Calculations on AuBi2 (No. 205) with r2SCAN yield a formation enthalpy of -0.01 eV atom⁻¹.
Calculations on NiAl7W12O48 (No. 1) with PBE0 yield a formation enthalpy of -2.35 eV atom⁻¹.
With HSE06, we obtain for 3R-AgFeO2 a volume per atom of 12.5 Å³/atom. In experiments on AgFeO2 (R-3m), the volume is 12.39 Å³/atom (diffraction).
With r2SCAN, we obtain for the neutral Al vacancy in Nb2AlC MAX phase (No. 194) (Al-rich) a formation energy E_f of 3.25 eV.